At the PBEsol level, monoclinic ordered Mg0.4Zn0.6Se0.6Te0.4 (Cm, no. 8) (remark: doubtful) shows a hole mass (harmonic mean over directions) of 0.299 m_e. At the HSE06+D3 level, monoclinic YClBr2 (C2/m, no. 12) shows a shortest distance from Y to its first shell of neighbours of 2.639 Å and a longest distance from Y to its first shell of neighbours of 2.795 Å. At the SevenNet-l3i5 (machine-learned potential) level, Lu4C3 (I-43d) (on the lattice of Sc4C3) (remark: without LO-TO splitting) shows a top optical phonon of 592 cm-1. At the PBEsol level, trigonal RbLiGeF6 (P312, no. 149) (remark: without LO-TO splitting) shows a top optical phonon of 585 cm-1. According to DD-r²SCANH, MgLiVO4 (Cmcm) has a calculated band gap of 6.5 eV. Measurements on it find a band gap of 3.43 eV (powder, UV-Vis diffuse reflectance). According to HSE06, Sb2Te2O7 (C2/m) has a mean distance from the Sb site to its 6 nearest neighbours of 2.373 Å. At the r2SCAN level, cubic AuLi2Zn (F-43m, no. 216) shows a density of 7.853 g/cm³, a mean distance to the nearest neighbour of 2.667 Å, a lattice constant a of 6.159 Å and a mean distance from the Li site to its 12 nearest neighbours of 2.804 Å. At the PBEsol level, WPt2 (I4/mmm) shows a lowest optical phonon at the zone centre (negative if imaginary) of 76.18 cm⁻¹. At the MS-PBEl level, MgMo2O4 (Fd-3m) (at 3 GPa) shows a volume of 11 Å³/atom. According to GAM, cubic PdCuAl2 (Fm-3m, no. 225) has an energy of formation of -0.5 eV/atom. According to PBEsol, trigonal ordered InP0.5Sb0.5 (P3m1, no. 156) has a bulk modulus of 51 GPa. At the HSE06 level, La2CaAl (P4mm) (remark: doubtful) shows a density of states within about 0.2 eV of the Fermi level of 0.669 states/eV per atom. At the PBEsol level, monoclinic Ag4In (C2/m, no. 12) shows a phonon-limited resistivity at 300 K of 5 μΩ cm. At the PET-OMAD-S (machine-learned potential) level, hexagonal NaSrP (P-62m, no. 189) shows an elastic constant C44 of 31.67 GPa, a Poisson's ratio (Hill average) of 0.202, a longitudinal speed of sound in a polycrystal of 4.896 km/s, a transverse speed of sound in a polycrystal of 2.992 km/s and an elastic Debye temperature of 337.6 K. According to r2SCAN, CaAl4As4Se (R3m) (remark: doubtful) has a mean electron mass of 0.45 m_e. According to OFR2, hexagonal Ta3V2N5 (P-6m2, no. 187) (remark: doubtful: it includes the strain energy of another functional's geometry) has an energy of formation of -1.4 eV/atom. According to HSE06+D3(BJ), BiSbSSe2 (P3m1) (on the lattice of InSbSSe2) has a calculated smallest direct gap of 0.185 eV. At the GFN1-xTB (tight binding) level, trigonal ordered GaP0.5As0.25Sb0.25 (P3m1, no. 156) ([1-100] axis strained uniaxially by +2%) shows an energy relative to the unstrained cell of 2.315 meV/atom and a uniaxial stress, positive in tension of 1.578 GPa. At the r2SCAN level, monoclinic Na2SnCd2Te4 (C2/m, no. 12) shows a volume of 33 Å³/atom. At the r2SCAN level, BaPb3O4 (I4mm) shows a lowest optical phonon at the zone centre (negative if imaginary) of 59.60 cm⁻¹, a mean electronic relative permittivity of 5.353, a long-wavelength refractive index (mean over directions) of 2.314 and a birefringence (extraordinary less ordinary index) of -0.159. According to r2SCAN, MgPb4S5 (R-3m) has a hole mass (harmonic mean over directions) of 0.194 m_e. At the PET-OMAD-S (machine-learned potential) level, hexagonal ordered Si0.5Sn0.5 (P-6m2, no. 187) (at 2 GPa) shows a lowest optical phonon at the zone centre (negative if imaginary) of 41.43 cm⁻¹, a mean lattice thermal conductivity at 300 K of 30.09 W/(m K), a lattice thermal conductivity across the c axis at 300 K of 32.01 W/(m K), a lattice thermal conductivity along the c axis at 300 K of 26.24 W/(m K) and a mean lattice thermal conductivity at 300 K with a single isotope of each element of 33.66 W/(m K). According to HSE06, In4NPAs2 (R3m) (+2% uniaxial strain along [1-100]) has a calculated band gap of 0.0 eV. According to AM05, Co2PdSn4 (R-3m) (+1.5% biaxial strain in the (0001) plane) has a density of states within about 0.2 eV of the Fermi level of 0.658 states/eV per atom. At the HISS+SOC level, BeZn2Se3 (Imm2) (on the lattice of BeZn2S3) shows a calculated smallest direct gap of 3.874 eV. At the HSE06 level, trigonal SrAg2Te2 (P-3m1, no. 164) shows a calculated smallest direct gap of 1.718 eV and a hole mass (harmonic mean over directions) of 0.259 m_e. At the MACE-MPA-0 (machine-learned potential) level, orthorhombic barium disilicide (biaxially strained by +1.6% in the (010) plane) shows a volume of 30 Å³/atom. Experimentally, unstrained BaSi2 (Pnma) has a volume of 29.03 Å³/atom (diffraction). At the evGW0@PBEsol level, monoclinic ordered Cs0.5Rb2.5AuBr2 (C2/m, no. 12) shows a calculated band gap of 5.5 eV. At the LDA level, monoclinic AgAsO3 (C2/m, no. 12) (remark: doubtful: the gap is so narrow that the bands may be crossed or inverted) shows a calculated smallest direct gap of 0.075 eV. According to r2SCAN, tetragonal Ir2PdIn2Ga (I4mm, no. 107) has a density of 13.62 g/cm³, a mean distance to the nearest neighbour of 2.715 Å, a lattice constant a of 4.277 Å, a lattice constant c of 21.07 Å, a mean distance from Ga to its 12 nearest neighbours of 2.830 Å and a mean distance from In to its 12 nearest neighbours of 2.866 Å. According to r2SCAN, half-Heusler ScPtBi has an energy of formation of -1.1 eV/atom. At the PBEsol level, CuTlSe2 (I-42d) shows a volume of 25 Å³/atom. Experiment gives it a volume of 24.81 Å³/atom (diffraction).